Relaxed structures from a DFT study of Si on Zn's site in ZnTe (F-43m)

They can include metastable forms and reference structures, such as a clean host or a free molecule. Learned potentials proposed many of the starting structures, and made any amorphous part.

A periodic cell (SiTe27Zn26, charge -2), relaxed in r2SCAN+rVV10 with forces of up to 0.11 eV/Å left:
54
Lattice="9.1221 0 -9.1221 0 9.1221 -9.1221 9.1221 9.1221 0" pbc="T T T"
Te 10.412 10.749 -16.955
Te 13.682 13.724 -16.694
Te 16.551 16.757 -16.493
Zn 15.072 12.108 -15.115
Zn 8.979 6.051 -14.987
Te 13.465 10.479 -13.899
Te 10.579 7.644 -13.667
Te 10.673 13.723 -13.688
Te 13.709 16.802 -13.655
Te 7.646 10.791 -13.617
Te 16.653 13.563 -13.582
Zn 12.25 12.111 -12.293
Zn 15.155 9.45 -12.208
Zn 6.1 6.12 -12.141
Zn 12.154 6.208 -12.138
Zn 9.137 9.203 -12.135
Zn 9.058 2.988 -11.985
Te 10.89 16.745 -10.819
Te 13.785 13.562 -10.709
Te 10.654 4.631 -10.648
Te 7.614 7.661 -10.627
Te 13.705 7.713 -10.646
Te 10.67 10.719 -10.628
Te 4.63 10.794 -10.594
Te 7.674 13.861 -10.567
Te 16.843 10.443 -10.523
Zn 6.26 2.988 -9.182
Zn 3.268 6.047 -9.249
Zn 9.14 6.134 -9.101
Zn 15.162 6.197 -9.056
Zn 6.109 9.203 -9.102
Zn 12.192 9.198 -9.098
Zn 9.147 12.243 -9.1
Zn 12.118 3.107 -9.028
Si 9.719 16.213 -8.532
Te 4.58 7.649 -7.653
Te 7.594 4.634 -7.584
Te 10.662 7.668 -7.58
Te 7.618 10.723 -7.574
Te 13.706 10.745 -7.583
Te 10.671 13.74 -7.571
Zn 2.033 8.379 -7.087
Zn 9.213 3.104 -6.127
Zn 12.186 6.149 -6.059
Zn 6.11 6.212 -6.079
Zn 9.147 9.2 -6.051
Zn 3.101 3.137 -6.021
Zn 6.036 0.196 -5.934
Te 4.605 4.687 -4.515
Te 7.604 7.716 -4.531
Te 10.661 10.745 -4.535
Zn 3.193 0.201 -3.082
Zn 9.191 6.193 -3.079
Zn 6.172 3.224 -2.951

A periodic cell (SiTe27Zn26, charge -2), relaxed in r2SCAN+rVV10 with forces of up to 0.11 eV/Å left:
54
Lattice="9.1221 0 -9.1221 0 9.1221 -9.1221 9.1221 9.1221 0" pbc="T T T"
Zn 11.996 12.084 -18.09
Te 10.402 10.394 -16.845
Te 13.601 13.594 -16.803
Te 15.98 16.167 -15.967
Zn 12.093 9.169 -15.217
Zn 12.202 15.108 -15.238
Zn 15.135 12.286 -15.144
Te 10.632 13.564 -13.757
Te 10.634 7.585 -13.682
Te 13.669 10.615 -13.712
Te 7.545 10.687 -13.608
Te 16.794 13.621 -13.646
Te 13.54 16.684 -13.562
Zn 9.093 9.106 -12.174
Zn 12.151 12.109 -12.172
Zn 9.191 15.137 -12.24
Zn 15.23 15.113 -12.224
Zn 12.149 6.062 -12.11
Zn 15.198 9.208 -12.123
Zn 18.058 12.112 -12.037
Te 10.825 16.645 -10.791
Te 13.735 13.572 -10.669
Te 10.608 4.513 -10.625
Te 7.563 7.578 -10.65
Te 13.72 7.603 -10.619
Te 10.615 10.613 -10.621
Te 4.543 10.707 -10.585
Te 7.639 13.792 -10.599
Te 16.802 10.469 -10.475
Zn 12.264 15.123 -9.176
Zn 9.129 6.092 -9.13
Zn 12.182 9.111 -9.095
Zn 6.099 9.161 -9.117
Zn 15.26 12.087 -9.136
Zn 9.124 12.203 -9.113
Si 9.065 17.139 -8.924
Te 7.584 4.561 -7.599
Te 4.549 7.614 -7.617
Te 10.643 7.586 -7.576
Te 7.584 10.693 -7.578
Te 13.624 10.691 -7.56
Te 10.652 13.736 -7.627
Zn 0.356 6.899 -6.842
Zn 9.084 2.941 -6.152
Zn 6.092 6.139 -6.074
Zn 9.128 9.162 -6.09
Zn 2.979 3.111 -6.049
Zn 5.93 0.102 -5.936
Te 4.563 4.594 -4.547
Te 7.624 7.621 -4.538
Te 10.589 10.703 -4.531
Zn 3.06 0.144 -3.051
Zn 6.075 3.148 -2.941
Zn 6.91 7.02 -0.318

A periodic cell (SiTe64Zn63, charge -2), relaxed in r2SCAN+rVV10:
128
Lattice="-12.1628 0 12.1628 0 12.1628 12.1628 -12.1628 12.1628 0" pbc="T T T"
Zn -6.057 6.042 0.014
Zn -11.778 9.973 2.272
Zn -0.018 2.964 2.96
Zn -3.045 6.09 3.046
Zn -6.105 3.074 3.055
Zn -9.166 6.133 3.054
Zn -3.172 0.06 3.162
Te -10.643 10.678 4.54
Te -4.576 4.591 4.583
Te -7.603 7.628 4.562
Te -13.722 13.727 4.592
Zn -6.152 0.013 6.149
Zn -9.142 3.087 6.078
Zn -3.054 3.088 6.125
Zn -0.018 6.034 6.054
Zn -6.089 6.124 6.105
Zn -9.157 9.127 6.077
Zn -12.197 12.165 6.059
Zn -6.106 12.152 6.087
Zn -9.14 15.187 6.066
Te -7.609 4.592 7.616
Te -10.67 7.597 7.598
Te -4.549 7.638 7.618
Te -13.713 10.632 7.579
Te -7.609 10.627 7.629
Te -16.744 13.707 7.625
Te -10.661 13.677 7.602
Te -13.708 16.768 7.659
Zn -9.071 0.124 9.071
Zn -6.066 3.097 9.148
Zn -9.128 6.133 9.137
Zn -18.227 9.123 9.108
Zn -12.178 9.141 9.104
Zn -15.2 12.171 9.108
Zn -9.13 12.174 9.129
Zn -12.161 15.219 9.126
Zn -6.088 15.196 9.12
Zn -9.124 18.222 9.113
Zn -3.035 6.18 9.207
Zn -6.041 9.145 9.181
Te -10.655 4.585 10.636
Te -13.694 7.608 10.639
Te -10.649 10.643 10.646
Te -16.729 10.655 10.643
Te -13.688 13.692 10.643
Te -7.587 7.605 10.671
Te -4.49 10.699 10.666
Te -19.763 13.738 10.667
Te -7.602 13.679 10.656
Te -10.659 16.746 10.658
Te -16.732 16.769 10.675
Te -13.661 19.898 10.689
Zn -2.17 10.131 11.823
Zn -9.258 2.988 12.197
Zn -12.175 6.092 12.168
Zn -15.207 9.131 12.158
Zn -9.105 9.141 12.174
Zn -18.254 12.18 12.165
Zn -12.161 12.179 12.16
Zn -6.05 12.171 12.191
Zn -9.125 15.218 12.159
Zn -15.183 15.256 12.172
Zn -12.178 18.312 12.172
Zn -18.306 18.207 12.286
Si -12.166 23.289 12.358
Te -22.976 13.523 13.541
Te -16.744 19.749 13.595
Te -13.699 4.569 13.681
Te -16.728 7.609 13.685
Te -10.643 7.608 13.688
Te -7.58 10.64 13.705
Te -19.787 10.659 13.671
Te -13.687 10.652 13.686
Te -16.721 13.707 13.675
Te -10.643 13.694 13.687
Te -4.575 13.735 13.705
Te -19.866 16.645 13.702
Te -7.632 16.748 13.706
Te -13.706 16.791 13.703
Te -10.639 19.824 13.671
Te -14.39 22.207 14.41
Zn -12.159 9.133 15.204
Zn -18.257 9.157 15.188
Zn -21.341 12.241 15.17
Zn -15.206 12.194 15.205
Zn -9.106 12.175 15.198
Zn -18.257 15.22 15.213
Zn -12.174 15.257 15.18
Zn -21.311 18.225 15.226
Zn -15.265 18.378 15.249
Zn -18.181 21.208 15.172
Te -13.684 7.61 16.729
Te -16.718 10.648 16.723
Te -10.644 10.66 16.726
Te -19.77 13.676 16.716
Te -13.676 13.709 16.718
Te -7.621 13.709 16.744
Te -22.854 16.658 16.69
Te -16.741 16.73 16.717
Te -10.665 16.753 16.738
Te -19.778 19.748 16.718
Te -13.604 19.734 16.735
Te -16.853 22.796 16.846
Zn -9.117 9.119 18.221
Zn -15.232 15.227 18.231
Zn -18.258 18.235 18.245
Zn -15.177 21.204 18.166
Zn -15.175 9.164 18.266
Zn -12.163 12.186 18.255
Zn -12.272 18.213 18.287
Te -16.744 13.69 19.739
Te -22.783 19.706 19.698
Te -13.668 10.678 19.796
Te -10.67 13.743 19.772
Te -19.779 16.695 19.754
Te -13.727 16.68 19.818
Te -16.73 19.757 19.76
Te -19.801 22.8 19.794
Zn -24.272 21.231 21.216
Zn -15.188 12.289 21.32
Zn -15.236 18.241 21.292
Zn -12.241 15.193 21.37
Te -22.594 22.705 22.635
Te -16.72 16.687 22.821
Te -19.695 19.694 22.768
Te -13.584 13.608 22.909
Zn -15.15 15.159 24.281
Zn -21.192 21.195 24.283

A periodic cell (SiTe27Zn26, charge -1, net moment 1 μB), relaxed in r2SCAN+rVV10 with forces of up to 0.14 eV/Å left:
54
Lattice="9.1221 0 -9.1221 0 9.1221 -9.1221 9.1221 9.1221 0" pbc="T T T"
Te 10.461 10.684 -16.904
Te 13.651 13.699 -16.746
Te 16.647 16.787 -16.594
Zn 15.11 12.139 -15.201
Zn 18.124 15.185 -15.098
Te 13.562 10.531 -13.805
Te 7.583 10.7 -13.655
Te 10.619 13.698 -13.71
Te 13.66 16.743 -13.704
Te 10.577 7.599 -13.623
Te 16.655 13.6 -13.645
Zn 12.167 12.137 -12.254
Zn 15.18 15.217 -12.184
Zn 12.167 6.152 -12.12
Zn 9.097 9.168 -12.133
Zn 15.219 9.298 -12.146
Zn 18.148 12.105 -12.065
Te 10.617 4.59 -10.676
Te 7.586 7.607 -10.659
Te 4.59 10.702 -10.658
Te 13.724 13.597 -10.708
Te 10.779 16.781 -10.718
Te 13.702 7.672 -10.632
Te 10.634 10.689 -10.639
Te 7.619 13.769 -10.622
Te 16.847 10.488 -10.517
Zn 12.128 3.072 -9.162
Zn 15.301 12.103 -9.213
Zn 12.275 15.181 -9.236
Zn 9.118 6.104 -9.127
Zn 15.21 6.16 -9.087
Zn 6.113 9.167 -9.145
Zn 12.171 9.181 -9.111
Zn 9.133 12.233 -9.11
Si 1.045 7.905 -8.085
Te 4.623 7.6 -7.664
Te 7.57 4.591 -7.626
Te 10.626 7.642 -7.617
Te 7.605 10.689 -7.607
Te 13.667 10.73 -7.607
Te 10.633 13.782 -7.611
Zn 2.812 9.028 -6.309
Zn 3.034 3.14 -6.086
Zn 9.081 3.072 -6.114
Zn 12.137 6.113 -6.103
Zn 6.127 6.153 -6.076
Zn 9.135 9.183 -6.069
Zn 6 0.097 -6.028
Te 4.564 4.649 -4.558
Te 10.637 10.731 -4.571
Te 7.613 7.673 -4.54
Zn 3.097 0.099 -3.118
Zn 6.092 3.147 -3.03
Zn 9.154 6.159 -3.03

A periodic cell (SiTe27Zn26, charge -2), relaxed in r2SCAN+rVV10:
54
Lattice="9.1221 0 -9.1221 0 9.1221 -9.1221 9.1221 9.1221 0" pbc="T T T"
Te 10.489 10.437 -16.873
Te 13.564 13.573 -16.655
Te 16.459 16.752 -16.518
Zn 12.184 9.468 -15.172
Zn 9.047 6.207 -15.139
Zn 15.104 12.12 -15.072
Te 10.687 13.561 -13.784
Te 10.645 7.723 -13.7
Te 7.574 10.752 -13.692
Te 16.679 13.732 -13.679
Te 13.642 16.804 -13.696
Te 13.868 10.495 -13.48
Zn 6.052 6.148 -12.169
Zn 9.097 9.201 -12.185
Zn 12.276 12.117 -12.244
Zn 9.029 3.123 -12.121
Zn 12.151 6.228 -12.141
Te 10.829 16.739 -10.887
Te 10.64 4.647 -10.658
Te 7.569 7.676 -10.658
Te 10.62 10.721 -10.66
Te 7.567 13.747 -10.651
Te 13.675 13.72 -10.664
Te 13.676 7.68 -10.579
Te 4.531 10.752 -10.647
Te 16.919 10.779 -10.432
Si 8.56 16.225 -9.668
Zn 6.109 3.113 -9.191
Zn 3.091 6.198 -9.177
Zn 11.969 2.995 -9.058
Zn 9.094 6.141 -9.135
Zn 6.048 9.205 -9.129
Zn 12.133 9.214 -9.121
Zn 9.1 12.243 -9.134
Zn 14.972 6.07 -8.977
Te 10.557 13.877 -7.668
Te 7.579 4.639 -7.587
Te 4.533 7.719 -7.586
Te 10.618 7.665 -7.609
Te 7.572 10.728 -7.604
Te 13.603 10.807 -7.626
Zn 9.172 2.978 -6.261
Zn 2.936 3.245 -6.158
Zn 12.126 6.12 -6.087
Zn 6.086 6.218 -6.082
Zn 9.104 9.206 -6.096
Zn 5.909 0.207 -6.016
Te 4.513 4.693 -4.589
Te 7.657 7.66 -4.558
Te 10.591 10.802 -4.619
Zn 3.077 0.214 -3.179
Zn 9.242 6.048 -3.243
Zn 6.019 3.15 -3.081
Zn 7.125 8.378 -1.993

A periodic cell (SiTe64Zn63, charge -2), relaxed in r2SCAN+rVV10:
128
Lattice="-12.1628 0 12.1628 0 12.1628 12.1628 -12.1628 12.1628 0" pbc="T T T"
Zn -6.106 3.096 3.034
Zn -9.175 6.188 2.989
Zn -3.182 0.119 3.125
Zn -12.202 9.169 3.099
Te -4.562 4.59 4.565
Te -7.611 7.638 4.551
Te -10.617 10.68 4.565
Te -13.681 13.716 4.559
Zn -6.09 0.015 6.078
Zn -9.13 3.096 6.058
Zn -3.04 3.056 6.074
Zn -12.165 6.077 6.112
Zn -6.089 6.124 6.07
Zn -15.21 9.129 6.087
Zn -9.11 9.172 6.097
Zn -12.17 12.177 6.064
Te -7.596 4.592 7.597
Te -10.626 7.613 7.607
Te -4.564 7.631 7.598
Te -13.684 10.649 7.604
Te -7.566 10.675 7.607
Te -16.725 13.693 7.6
Te -10.64 13.685 7.601
Te -13.685 16.723 7.602
Zn -9.04 0.12 8.984
Zn -6.089 3.057 9.122
Zn -3.058 6.092 9.105
Zn -18.238 9.128 9.117
Zn -12.162 9.124 9.124
Zn -6.052 9.17 9.149
Zn -15.206 12.174 9.119
Zn -9.098 12.177 9.127
Zn -12.151 15.213 9.118
Zn -9.115 6.1 9.151
Zn -1.967 11.364 10.184
Te -10.615 4.564 10.647
Te -13.678 7.601 10.647
Te -16.721 10.648 10.642
Te -10.634 10.646 10.643
Te -19.765 13.717 10.643
Te -13.681 13.695 10.644
Te -7.581 13.7 10.642
Te -16.723 16.723 10.639
Te -13.687 19.758 10.638
Te -7.581 7.616 10.654
Te -4.542 10.651 10.69
Te -10.637 16.726 10.655
Si -12.702 22.236 11.621
Zn -21.221 9.165 12.124
Zn -18.212 6.072 12.161
Zn -12.158 6.055 12.165
Zn -15.201 9.123 12.163
Zn -9.118 9.122 12.176
Zn -18.26 12.177 12.155
Zn -12.158 12.169 12.167
Zn -6.066 12.18 12.17
Zn -21.417 15.09 12.24
Zn -15.207 15.213 12.174
Zn -9.103 15.209 12.162
Zn -18.31 18.178 12.17
Zn -12.157 18.272 12.168
Zn -15.396 21.221 12.301
Te -22.939 13.457 13.546
Te -10.681 19.874 13.645
Te -13.675 4.561 13.707
Te -16.717 7.61 13.697
Te -10.636 7.591 13.689
Te -13.681 10.646 13.691
Te -7.594 10.648 13.69
Te -19.756 10.678 13.707
Te -16.725 13.686 13.686
Te -10.636 13.688 13.69
Te -4.593 13.762 13.669
Te -19.808 16.644 13.678
Te -13.671 16.727 13.688
Te -7.63 16.776 13.688
Te -16.806 19.627 13.772
Te -13.889 22.779 13.902
Zn -24.247 15.087 15.07
Zn -15.171 6.096 15.207
Zn -12.149 9.121 15.207
Zn -18.225 9.169 15.214
Zn -15.198 12.177 15.226
Zn -9.111 12.167 15.212
Zn -21.309 12.31 15.175
Zn -18.238 15.209 15.227
Zn -12.164 15.21 15.223
Zn -21.287 18.197 15.202
Zn -18.266 21.272 15.22
Zn -15.184 18.199 15.271
Te -13.67 7.613 16.742
Te -10.634 10.648 16.729
Te -13.683 13.7 16.745
Te -7.603 13.712 16.724
Te -22.81 16.642 16.679
Te -10.639 16.776 16.696
Te -19.766 19.724 16.723
Te -16.716 10.674 16.759
Te -19.724 13.679 16.763
Te -16.702 16.673 16.774
Te -13.68 19.75 16.764
Te -16.762 22.806 16.75
Zn -21.261 15.207 18.25
Zn -24.317 18.175 18.177
Zn -21.271 21.272 18.223
Zn -15.176 9.167 18.271
Zn -12.153 12.179 18.258
Zn -18.235 18.219 18.253
Zn -18.136 12.294 18.351
Zn -15.274 15.108 18.363
Te -10.658 13.762 19.733
Te -22.715 19.623 19.682
Te -19.742 22.803 19.73
Te -13.628 10.645 19.779
Te -19.711 16.67 19.784
Te -13.693 16.722 19.757
Te -16.722 19.763 19.766
Te -16.523 13.508 19.964
Zn -24.185 21.214 21.096
Zn -18.123 15.106 21.214
Zn -12.227 15.222 21.327
Zn -21.213 18.195 21.303
Zn -15.2 18.235 21.288
Te -22.583 22.776 22.602
Te -16.73 16.72 22.795
Te -19.721 19.745 22.809
Te -13.475 13.775 23.013
Zn -15.161 15.218 24.262

A periodic cell (SiTe27Zn26, charge -2), relaxed in HSE06:
54
Lattice="9.1221 0 -9.1221 0 9.1221 -9.1221 9.1221 9.1221 0" pbc="T T T"
Zn 11.992 12.077 -18.084
Te 10.372 10.36 -16.879
Te 13.609 13.611 -16.816
Te 15.976 16.151 -15.958
Zn 12.082 9.178 -15.226
Zn 15.141 12.301 -15.157
Zn 12.208 15.107 -15.242
Te 10.629 13.56 -13.765
Te 10.645 7.595 -13.662
Te 13.666 10.628 -13.726
Te 16.805 13.652 -13.676
Te 7.544 10.691 -13.603
Te 13.546 16.681 -13.569
Zn 9.086 9.107 -12.166
Zn 12.148 12.107 -12.173
Zn 9.193 15.14 -12.243
Zn 15.234 15.115 -12.236
Zn 12.159 6.054 -12.11
Zn 15.199 9.23 -12.126
Zn 18.04 12.123 -12.046
Te 10.827 16.648 -10.78
Te 13.738 13.576 -10.677
Te 10.608 4.509 -10.626
Te 7.558 7.574 -10.648
Te 13.714 7.623 -10.628
Te 10.614 10.612 -10.621
Te 4.545 10.709 -10.579
Te 7.646 13.81 -10.586
Te 16.815 10.465 -10.47
Zn 12.266 15.116 -9.173
Zn 9.127 6.09 -9.131
Zn 12.179 9.116 -9.088
Zn 6.095 9.152 -9.114
Zn 15.264 12.083 -9.149
Zn 9.12 12.195 -9.112
Si 9.095 17.105 -8.895
Te 7.58 4.558 -7.602
Te 4.54 7.612 -7.612
Te 10.642 7.583 -7.574
Te 7.58 10.686 -7.578
Te 13.631 10.694 -7.563
Te 10.654 13.727 -7.627
Zn 0.354 6.867 -6.791
Zn 9.084 2.926 -6.164
Zn 6.095 6.14 -6.074
Zn 9.126 9.157 -6.088
Zn 2.982 3.101 -6.044
Zn 5.933 0.098 -5.939
Te 4.568 4.591 -4.549
Te 7.62 7.627 -4.53
Te 10.58 10.705 -4.525
Zn 3.063 0.15 -3.054
Zn 6.079 3.156 -2.931
Zn 6.894 7.047 -0.31

A periodic cell (SiTe27Zn26, charge -2), relaxed in HSE06:
54
Lattice="9.1221 0 -9.1221 0 9.1221 -9.1221 9.1221 9.1221 0" pbc="T T T"
Zn 11.974 12.055 -18.117
Te 10.336 10.329 -16.89
Te 13.578 13.607 -16.839
Te 15.966 16.173 -15.966
Zn 12.185 15.107 -15.257
Zn 12.065 9.147 -15.24
Zn 15.131 12.308 -15.195
Te 13.642 10.629 -13.77
Te 10.595 13.568 -13.778
Te 16.795 13.66 -13.715
Te 10.656 7.582 -13.639
Te 7.533 10.691 -13.573
Te 13.523 16.682 -13.582
Zn 15.226 15.125 -12.262
Zn 9.092 9.101 -12.154
Zn 15.182 9.263 -12.163
Zn 12.136 12.115 -12.208
Zn 9.196 15.154 -12.22
Zn 12.185 6.061 -12.075
Zn 18.023 12.142 -12.081
Zn 6.101 12.312 -12.01
Te 10.853 16.639 -10.753
Te 7.552 7.564 -10.654
Te 13.725 13.579 -10.706
Te 10.598 4.505 -10.639
Te 13.754 7.645 -10.621
Te 10.624 10.62 -10.63
Te 4.551 10.704 -10.574
Te 16.799 10.499 -10.521
Te 7.65 13.852 -10.542
Zn 15.252 12.087 -9.191
Zn 12.277 15.087 -9.164
Zn 9.124 6.08 -9.133
Zn 6.092 9.139 -9.107
Zn 12.192 9.127 -9.095
Zn 9.126 12.199 -9.116
Si 9.197 17.086 -8.785
Te 7.564 4.545 -7.618
Te 4.546 7.593 -7.608
Te 10.637 7.592 -7.595
Te 7.581 10.689 -7.587
Te 13.649 10.697 -7.565
Te 10.683 13.684 -7.606
Zn 0.339 6.759 -6.715
Zn 9.033 2.914 -6.158
Zn 6.104 6.128 -6.062
Zn 9.126 9.158 -6.09
Zn 3.009 3.071 -6.019
Zn 5.927 0.107 -5.919
Te 4.579 4.587 -4.526
Te 7.623 7.631 -4.532
Te 10.58 10.696 -4.517
Zn 3.057 0.141 -3.037
Zn 6.974 7.182 -0.301

A periodic cell (SiTe27Zn26, charge -2), relaxed in DD-RSH-CAM with forces of up to 0.12 eV/Å left:
54
Lattice="9.1221 0 -9.1221 0 9.1221 -9.1221 9.1221 9.1221 0" pbc="T T T"
Zn 11.966 12.041 -18.093
Te 10.314 10.294 -16.907
Te 13.598 13.622 -16.874
Te 15.962 16.183 -15.959
Zn 12.218 15.106 -15.265
Zn 12.066 9.165 -15.236
Zn 15.155 12.347 -15.199
Te 13.657 10.661 -13.777
Te 10.618 13.55 -13.8
Te 16.844 13.684 -13.719
Te 10.666 7.592 -13.62
Te 7.537 10.7 -13.574
Te 13.52 16.682 -13.569
Zn 15.244 15.125 -12.277
Zn 15.175 9.266 -12.159
Zn 12.137 12.113 -12.19
Zn 9.211 15.141 -12.239
Zn 12.175 6.037 -12.08
Zn 9.08 9.102 -12.149
Zn 18.007 12.128 -12.062
Zn 6.102 12.316 -12.017
Te 10.851 16.644 -10.762
Te 13.747 13.577 -10.713
Te 10.596 4.492 -10.63
Te 7.546 7.568 -10.647
Te 13.722 7.641 -10.63
Te 10.613 10.622 -10.623
Te 4.556 10.714 -10.575
Te 16.806 10.468 -10.495
Te 7.656 13.855 -10.547
Zn 15.265 12.085 -9.18
Zn 12.278 15.089 -9.174
Zn 9.131 6.089 -9.134
Zn 6.083 9.137 -9.105
Zn 12.175 9.122 -9.086
Zn 9.109 12.189 -9.107
Si 9.195 17.077 -8.801
Te 7.572 4.559 -7.615
Te 4.531 7.598 -7.605
Te 10.637 7.591 -7.576
Te 7.574 10.678 -7.577
Te 13.642 10.7 -7.572
Te 10.681 13.682 -7.621
Zn 0.347 6.75 -6.69
Zn 9.045 2.904 -6.179
Zn 6.1 6.14 -6.066
Zn 9.122 9.152 -6.078
Zn 2.999 3.076 -6.029
Zn 5.913 0.119 -5.912
Te 4.578 4.585 -4.54
Te 7.617 7.628 -4.516
Te 10.575 10.706 -4.517
Zn 3.059 0.166 -3.041
Zn 6.925 7.144 -0.31

A periodic cell (SiTe27Zn26, charge -1, net moment 1 μB), relaxed in r2SCAN+rVV10:
54
Lattice="9.1221 0 -9.1221 0 9.1221 -9.1221 9.1221 9.1221 0" pbc="T T T"
Zn 15.222 15.249 -18.121
Te 13.634 13.619 -16.763
Te 16.828 16.816 -16.846
Te 10.48 10.555 -16.698
Zn 15.291 18.182 -15.286
Zn 12.106 9.163 -15.187
Zn 15.168 12.177 -15.193
Zn 12.157 15.16 -15.222
Zn 18.134 15.272 -15.241
Zn 9.089 12.151 -15.149
Te 13.747 16.661 -13.763
Te 10.62 7.573 -13.679
Te 7.572 10.621 -13.659
Te 13.666 10.64 -13.656
Te 10.618 13.686 -13.663
Te 16.717 13.663 -13.685
Zn 12.274 18.184 -12.268
Zn 9.12 9.118 -12.161
Zn 15.208 15.179 -12.151
Zn 12.148 6.093 -12.136
Zn 15.21 9.164 -12.098
Zn 18.164 12.123 -12.121
Zn 6.112 12.182 -12.141
Zn 12.146 12.179 -12.141
Te 4.587 10.624 -10.67
Te 10.72 16.676 -10.68
Te 10.618 4.541 -10.633
Te 7.602 7.576 -10.63
Te 13.687 7.582 -10.615
Te 10.629 10.633 -10.626
Te 7.59 13.712 -10.61
Te 13.664 13.687 -10.612
Te 16.7 10.619 -10.502
Zn 6.019 3.048 -9.068
Zn 9.102 6.051 -9.096
Zn 6.095 9.131 -9.127
Zn 12.167 9.121 -9.111
Zn 2.938 12.032 -9.095
Zn 9.126 12.192 -9.112
Zn 3.07 6.091 -9.05
Te 7.567 4.558 -7.555
Te 4.559 7.644 -7.565
Te 10.631 7.579 -7.598
Te 7.599 10.648 -7.593
Te 13.657 10.626 -7.561
Te 10.623 13.707 -7.572
Zn 3.025 3.057 -6.079
Zn 6.063 6.108 -6.05
Zn 9.133 9.134 -6.08
Te 10.653 10.637 -4.559
Te 4.553 4.562 -4.538
Te 7.585 7.638 -4.541
Zn 9.084 6.105 -3.037
Si 1.19 0.978 -1.269
